Relaxed structures from a DFT study of Ba on Ta's site in Ta3N5 (Cmcm)

They can include metastable forms and reference structures, such as a clean host or a free molecule. Learned potentials proposed many of the starting structures, and made any amorphous part.

A periodic cell (BaN50Ta29, charge -2, net moment 1 μB), relaxed in HSE06 with forces of up to 0.12 eV/Å left:
80
Lattice="0 -10.2616 0 0 0 10.2984 -9.6807 -5.1308 0" pbc="T T T"
Ta -9.581 -6.546 0.477
Ta -7.811 -11.658 0.637
Ta -3.864 -11.597 0.595
N -0.004 -7.062 0.647
Ta -5.815 -6.468 0.555
N -7.695 -7.18 0.717
N -3.934 -7.101 0.688
Ta -1.874 -6.513 0.688
N -5.784 -12.234 0.765
N -1.898 -1.813 0.833
N -9.263 -15.021 1.008
N -7.776 -9.786 1.211
N -3.898 -9.729 1.232
N -5.778 -4.633 1.214
N -1.9 -4.591 1.2
N -7.601 -12.447 2.573
Ba -1.41 -9.645 2.576
Ta -7.793 -8.272 2.57
Ta -4.052 -8.089 2.572
N -9.64 -7.565 2.57
N -5.879 -7.453 2.571
N -2.218 -7.198 2.572
Ta -5.734 -3.116 2.573
Ta -1.896 -3.09 2.571
N -3.848 -2.438 2.571
N -7.765 -9.785 3.934
N -3.893 -9.73 3.911
N -5.783 -4.636 3.934
N -1.894 -4.591 3.947
N -9.266 -15.022 4.137
N -1.9 -1.817 4.312
N -5.783 -12.233 4.377
N -7.699 -7.18 4.424
Ta -7.81 -11.658 4.511
N -3.935 -7.104 4.455
N -0.003 -7.059 4.497
Ta -1.875 -6.511 4.457
Ta -3.865 -11.596 4.552
Ta -5.82 -6.472 4.588
Ta -9.587 -6.547 4.674
Ta -9.601 -14.042 5.743
Ta -7.715 -8.919 5.774
Ta -3.852 -8.843 5.763
Ta -1.934 -3.804 5.787
Ta -5.777 -3.717 5.752
N -7.689 -13.397 5.934
N -9.672 -8.335 5.931
N -1.905 -8.29 5.862
N -3.835 -3.108 5.883
N -5.798 -8.287 5.965
N -7.677 -10.738 6.385
N -3.858 -10.715 6.365
N -5.805 -5.574 6.383
N -1.982 -5.601 6.39
N -0.075 -0.504 6.457
N -5.748 -12.952 7.722
N -9.647 -12.891 7.721
Ta -7.707 -12.255 7.723
Ta -3.833 -12.241 7.723
N -7.731 -7.806 7.724
N -3.836 -7.82 7.72
Ta -5.801 -7.145 7.721
Ta -1.888 -7.133 7.722
N -1.948 -2.712 7.722
Ta -0.003 -2.038 7.724
N -0.08 -0.506 8.989
N -7.669 -10.738 9.06
N -3.85 -10.714 9.076
N -5.812 -5.576 9.056
N -1.977 -5.6 9.051
N -7.69 -13.4 9.508
N -9.674 -8.337 9.514
N -5.796 -8.285 9.479
N -1.905 -8.286 9.584
N -3.837 -3.108 9.562
Ta -9.601 -14.042 9.697
Ta -7.716 -8.915 9.662
Ta -3.853 -8.843 9.676
Ta -1.936 -3.803 9.658
Ta -5.779 -3.719 9.691

A periodic cell (BaN50Ta29, charge +1), relaxed in DD-RSH-CAM with forces of up to 0.13 eV/Å left:
80
Lattice="0 -10.2616 0 0 0 10.2984 -9.6807 -5.1308 0" pbc="T T T"
N -9.676 -15.325 0.211
Ta -3.877 -11.622 0.623
N -0.014 -7.12 0.613
Ta -5.817 -6.493 0.62
Ta -0.005 -1.811 0.614
Ta -7.719 -11.649 0.707
N -3.915 -7.121 0.743
Ta -1.975 -6.517 0.713
N -5.786 -12.24 0.751
N -7.717 -7.166 0.797
N -1.979 -2.027 0.794
N -7.743 -9.795 1.228
N -3.838 -9.775 1.239
N -1.958 -4.661 1.226
N -5.875 -4.641 1.236
N -7.641 -12.552 2.588
Ba -0.019 -9.048 2.591
Ta -7.658 -8.304 2.584
Ta -3.893 -8.23 2.588
N -5.806 -7.558 2.587
N -2.073 -7.402 2.588
Ta -2.051 -3.171 2.585
Ta -5.821 -3.1 2.587
N -0.01 -2.474 2.589
N -3.894 -2.439 2.586
N -3.829 -9.775 3.937
N -5.872 -4.641 3.943
N -7.743 -9.793 3.953
N -1.941 -4.659 3.954
N -5.784 -12.24 4.422
N -7.719 -7.166 4.377
N -3.918 -7.121 4.428
N -1.979 -2.032 4.383
Ta -7.718 -11.648 4.474
Ta -1.977 -6.513 4.466
Ta -3.875 -11.623 4.557
N -0.014 -7.114 4.563
Ta -5.82 -6.492 4.56
Ta -0.004 -1.811 4.568
N -9.679 -15.323 4.977
Ta -7.687 -8.927 5.831
Ta -3.901 -8.874 5.768
Ta -2.017 -3.791 5.83
Ta -5.808 -3.743 5.771
Ta -0.018 -8.482 5.947
N -5.819 -8.267 5.934
N -3.881 -3.142 5.933
N -7.697 -13.381 5.978
N -2.003 -8.256 5.985
N -0.005 -3.22 5.983
N -0.001 -0.474 6.311
N -7.61 -10.735 6.375
N -3.88 -10.729 6.371
N -5.818 -5.595 6.374
N -2.112 -5.603 6.371
N -5.74 -12.937 7.739
Ta -7.568 -12.194 7.741
Ta -3.826 -12.215 7.74
N -7.746 -7.813 7.742
N -3.955 -7.818 7.738
N -0.011 -7.547 7.737
Ta -5.853 -7.088 7.738
Ta -2.12 -7.057 7.739
N -1.945 -2.673 7.74
Ta 0.001 -1.834 7.738
N -7.605 -10.733 9.1
N -3.872 -10.729 9.102
N -5.815 -5.596 9.1
N -2.095 -5.601 9.1
N -9.68 -5.593 9.166
N -7.699 -13.383 9.497
Ta -0.021 -8.491 9.524
N -5.818 -8.268 9.544
N -2.003 -8.256 9.489
N -0.007 -3.218 9.496
N -3.882 -3.145 9.545
Ta -7.688 -8.922 9.641
Ta -2.02 -3.792 9.644
Ta -3.902 -8.873 9.704
Ta -5.81 -3.745 9.701

A periodic cell (BaN50Ta29, net moment 1 μB), relaxed in DD-RSH-CAM with forces of up to 0.29 eV/Å left:
80
Lattice="0 -10.2616 0 0 0 10.2984 -9.6807 -5.1308 0" pbc="T T T"
N -9.577 -15.247 0.528
N -0.013 -7.071 0.545
Ta -3.884 -11.593 0.602
Ta -5.794 -6.467 0.593
N -5.786 -12.233 0.729
Ta -7.759 -11.648 0.667
N -3.903 -7.109 0.698
Ta -9.666 -6.809 0.709
Ta -1.932 -6.492 0.657
N -7.685 -7.169 0.784
N -1.979 -1.987 0.793
N -7.732 -9.789 1.225
N -3.831 -9.748 1.224
N -5.851 -4.627 1.218
N -1.951 -4.632 1.218
Ta -5.838 -13.33 2.574
N -7.631 -12.492 2.574
Ba -0.105 -8.808 2.562
Ta -7.622 -8.285 2.572
Ta -3.88 -8.187 2.574
N -9.67 -7.561 2.576
N -5.781 -7.542 2.573
N -2.115 -7.275 2.574
Ta -2.071 -3.132 2.572
N -3.905 -2.426 2.573
N -7.732 -9.788 3.925
N -3.824 -9.748 3.925
N -5.85 -4.628 3.933
N -1.946 -4.63 3.933
N -5.787 -12.233 4.418
N -7.686 -7.173 4.363
N -3.905 -7.109 4.447
Ta -9.668 -6.805 4.445
N -1.98 -1.985 4.356
Ta -7.76 -11.646 4.486
Ta -1.934 -6.489 4.493
N -9.563 -15.242 4.62
Ta -3.885 -11.592 4.55
N -0.015 -7.076 4.599
Ta -5.798 -6.467 4.559
Ta -7.675 -8.906 5.762
Ta -3.864 -8.852 5.759
Ta -2.008 -3.762 5.767
Ta -5.817 -3.728 5.759
Ta -9.675 -13.812 5.894
N -5.801 -8.276 5.942
N -9.676 -8.245 5.893
N -3.878 -3.133 5.919
N -7.7 -13.368 5.958
N -1.971 -8.24 5.959
N -7.662 -10.709 6.368
N -3.861 -10.723 6.365
N -5.825 -5.592 6.37
N -2.034 -5.562 6.377
N -0.078 -0.234 7.073
N -5.763 -12.916 7.725
N -9.671 -12.755 7.725
Ta -7.655 -12.19 7.727
Ta -3.858 -12.243 7.725
N -7.741 -7.865 7.725
N -3.903 -7.781 7.725
Ta -9.676 -7.295 7.725
Ta -5.808 -7.123 7.724
Ta -2.004 -7.061 7.726
N -1.944 -2.737 7.725
N -0.043 -0.234 8.37
N -7.654 -10.708 9.079
N -3.854 -10.724 9.081
N -5.821 -5.593 9.076
N -2.034 -5.563 9.071
N -7.7 -13.37 9.492
N -5.802 -8.276 9.509
N -1.97 -8.245 9.486
N -3.879 -3.135 9.531
Ta -9.677 -13.816 9.558
N -9.678 -8.244 9.555
Ta -7.676 -8.903 9.682
Ta -3.866 -8.852 9.685
Ta -2.012 -3.761 9.68
Ta -5.819 -3.729 9.686

A periodic cell (BaN50Ta29, charge -1), relaxed in DD-RSH-CAM with forces of up to 0.21 eV/Å left:
80
Lattice="0 -10.2616 0 0 0 10.2984 -9.6807 -5.1308 0" pbc="T T T"
N -9.483 -5.087 0.243
Ta -3.869 -11.606 0.616
N -0.031 -7.143 0.622
Ta -9.619 -6.973 0.608
Ta -5.819 -6.46 0.586
N -5.771 -12.232 0.749
N -3.931 -7.095 0.713
Ta -1.945 -6.489 0.696
Ta -7.753 -11.688 0.754
N -7.671 -7.214 0.776
N -1.944 -1.907 0.819
N -7.757 -9.81 1.237
N -3.823 -9.731 1.238
N -5.84 -4.623 1.222
N -1.937 -4.612 1.208
Ba -1.154 -9.559 2.296
Ta -5.807 -13.33 2.595
N -7.6 -12.514 2.587
Ta -7.733 -8.293 2.637
Ta -4.002 -8.116 2.605
N -9.651 -7.6 2.571
N -5.858 -7.483 2.609
N -2.186 -7.241 2.58
Ta -1.974 -3.117 2.626
N -3.854 -2.41 2.597
N -3.799 -9.728 3.901
N -5.794 -4.626 3.942
N -7.747 -9.785 3.954
N -1.899 -4.596 3.965
N -9.337 -15.027 4.139
N -1.883 -1.867 4.348
N -5.757 -12.222 4.424
N -7.729 -7.168 4.441
Ta -7.779 -11.679 4.454
N -3.934 -7.096 4.458
N -0.012 -7.042 4.539
Ta -1.878 -6.511 4.475
Ta -3.853 -11.585 4.551
Ta -5.823 -6.456 4.583
Ta -9.616 -6.538 4.739
Ta -9.611 -13.965 5.699
Ta -7.716 -8.905 5.811
Ta -3.868 -8.833 5.761
Ta -1.929 -3.765 5.809
Ta -5.762 -3.711 5.758
N -7.689 -13.4 5.912
N -1.928 -8.259 5.889
N -3.817 -3.103 5.905
N -9.666 -8.29 6.026
N -5.811 -8.279 5.961
N -7.659 -10.738 6.367
N -3.862 -10.7 6.363
N -5.808 -5.57 6.388
N -2.012 -5.576 6.386
N -0.085 -0.45 6.521
N -5.741 -12.938 7.708
N -9.655 -12.82 7.679
Ta -7.635 -12.212 7.684
Ta -3.82 -12.213 7.727
N -3.877 -7.804 7.705
Ta -5.82 -7.112 7.728
Ta -1.981 -7.1 7.67
N -7.723 -7.814 7.759
Ta -9.656 -7.068 7.778
N -1.938 -2.669 7.764
N -7.609 -10.759 9.076
N -3.858 -10.714 9.091
N -5.816 -5.581 9.08
N -2.051 -5.598 9.056
N -9.602 -5.603 9.183
Ta -9.648 -13.683 9.515
N -7.679 -13.353 9.503
N -9.668 -8.414 9.534
N -5.787 -8.281 9.503
N -1.965 -8.248 9.512
Ta -2.003 -3.813 9.639
N -3.867 -3.119 9.551
Ta -7.655 -8.976 9.662
Ta -3.871 -8.85 9.686
Ta -5.8 -3.718 9.698

A periodic cell (BaN50Ta29, charge -3), relaxed in DD-RSH-CAM with forces of up to 0.11 eV/Å left:
80
Lattice="0 -10.2616 0 0 0 10.2984 -9.6807 -5.1308 0" pbc="T T T"
Ta -9.577 -6.546 0.469
Ta -3.864 -11.607 0.594
N -0.014 -7.043 0.613
Ta -5.819 -6.45 0.565
N -5.765 -12.242 0.717
Ta -7.796 -11.684 0.716
N -7.697 -7.179 0.721
N -3.943 -7.102 0.688
Ta -1.87 -6.519 0.684
N -1.89 -1.822 0.824
N -9.285 -15.017 1.01
N -7.777 -9.789 1.219
N -3.905 -9.733 1.229
N -5.798 -4.62 1.212
N -1.909 -4.594 1.2
Ta -5.793 -13.316 2.572
N -7.57 -12.474 2.573
Ba -1.432 -9.666 2.576
Ta -7.799 -8.264 2.572
Ta -4.056 -8.091 2.572
N -9.648 -7.566 2.57
N -5.883 -7.448 2.571
N -2.223 -7.216 2.572
Ta -1.912 -3.087 2.57
N -3.841 -2.391 2.57
N -7.771 -9.788 3.925
N -3.901 -9.733 3.915
N -5.799 -4.622 3.935
N -1.902 -4.593 3.947
N -9.285 -15.02 4.135
N -1.892 -1.823 4.319
N -5.764 -12.241 4.425
Ta -7.798 -11.683 4.433
N -7.7 -7.181 4.42
N -3.944 -7.104 4.453
N -0.015 -7.042 4.53
Ta -1.872 -6.516 4.461
Ta -3.865 -11.606 4.554
Ta -5.822 -6.452 4.58
Ta -9.583 -6.548 4.68
Ta -9.602 -14.027 5.733
Ta -7.714 -8.944 5.771
Ta -3.864 -8.847 5.762
Ta -1.929 -3.808 5.787
Ta -5.776 -3.713 5.754
N -7.693 -13.403 5.926
N -9.667 -8.341 5.932
N -1.917 -8.291 5.865
N -3.825 -3.115 5.894
N -5.804 -8.294 5.966
N -7.665 -10.753 6.371
N -3.849 -10.715 6.369
N -5.803 -5.579 6.383
N -1.989 -5.602 6.392
N -0.066 -0.501 6.457
N -9.652 -12.886 7.72
N -5.75 -12.949 7.722
Ta -7.708 -12.247 7.722
Ta -3.824 -12.243 7.723
N -7.73 -7.811 7.723
N -3.843 -7.822 7.722
Ta -9.674 -7.164 7.723
Ta -5.807 -7.148 7.723
Ta -1.893 -7.136 7.722
N -1.938 -2.706 7.721
N -1.982 -5.6 9.048
N -0.064 -0.503 8.986
N -7.66 -10.754 9.071
N -3.843 -10.715 9.073
N -5.807 -5.58 9.056
N -7.694 -13.403 9.516
N -9.668 -8.343 9.512
N -5.804 -8.294 9.48
N -1.917 -8.289 9.579
N -3.826 -3.116 9.55
Ta -9.604 -14.026 9.707
Ta -7.716 -8.944 9.668
Ta -3.866 -8.847 9.677
Ta -1.93 -3.807 9.659
Ta -5.778 -3.714 9.687

A periodic cell (BaN50Ta29, charge -2, net moment 1 μB), relaxed in DD-RSH-CAM with forces of up to 0.13 eV/Å left:
80
Lattice="0 -10.2616 0 0 0 10.2984 -9.6807 -5.1308 0" pbc="T T T"
Ta -9.581 -6.546 0.477
Ta -7.81 -11.658 0.637
Ta -3.863 -11.598 0.595
N -0.004 -7.063 0.647
Ta -5.816 -6.468 0.556
N -7.695 -7.182 0.718
N -3.936 -7.103 0.689
Ta -1.874 -6.513 0.69
N -5.783 -12.235 0.765
N -1.898 -1.814 0.835
N -9.264 -15.02 1.005
N -7.777 -9.788 1.21
N -3.899 -9.73 1.231
N -5.777 -4.634 1.213
N -1.899 -4.592 1.199
N -7.597 -12.446 2.573
Ba -1.405 -9.642 2.576
Ta -7.794 -8.276 2.57
Ta -4.054 -8.093 2.572
N -9.639 -7.567 2.569
N -5.88 -7.454 2.571
N -2.22 -7.198 2.572
Ta -5.731 -3.119 2.573
Ta -1.895 -3.092 2.571
N -3.847 -2.441 2.571
N -7.765 -9.787 3.935
N -3.893 -9.731 3.912
N -5.782 -4.636 3.935
N -1.893 -4.592 3.948
N -9.267 -15.022 4.139
N -1.899 -1.819 4.31
N -5.782 -12.234 4.376
N -7.699 -7.181 4.423
Ta -7.81 -11.659 4.512
N -3.937 -7.106 4.453
N -0.004 -7.059 4.496
Ta -1.875 -6.511 4.455
Ta -3.864 -11.596 4.552
Ta -5.82 -6.472 4.587
Ta -9.587 -6.547 4.673
Ta -9.602 -14.042 5.745
Ta -7.715 -8.918 5.775
Ta -3.853 -8.843 5.763
Ta -1.935 -3.805 5.789
Ta -5.777 -3.716 5.753
N -7.69 -13.396 5.936
N -9.672 -8.334 5.933
N -1.906 -8.289 5.863
N -3.834 -3.108 5.884
N -5.799 -8.286 5.967
N -7.677 -10.737 6.385
N -3.858 -10.714 6.365
N -5.805 -5.574 6.382
N -1.983 -5.601 6.39
N -0.076 -0.503 6.457
N -9.648 -12.887 7.721
N -5.748 -12.95 7.722
Ta -7.706 -12.253 7.723
Ta -3.832 -12.238 7.723
N -7.731 -7.804 7.725
N -3.836 -7.819 7.721
Ta -5.801 -7.143 7.721
Ta -1.889 -7.13 7.722
N -1.948 -2.711 7.722
Ta -0.003 -2.035 7.724
N -0.081 -0.505 8.989
N -7.669 -10.736 9.06
N -3.85 -10.713 9.077
N -5.812 -5.575 9.056
N -1.977 -5.599 9.051
N -7.69 -13.399 9.507
N -9.674 -8.336 9.513
N -5.797 -8.284 9.478
N -1.906 -8.285 9.582
N -3.836 -3.108 9.561
Ta -9.603 -14.042 9.695
Ta -7.716 -8.913 9.66
Ta -3.854 -8.843 9.676
Ta -1.936 -3.804 9.656
Ta -5.779 -3.719 9.69
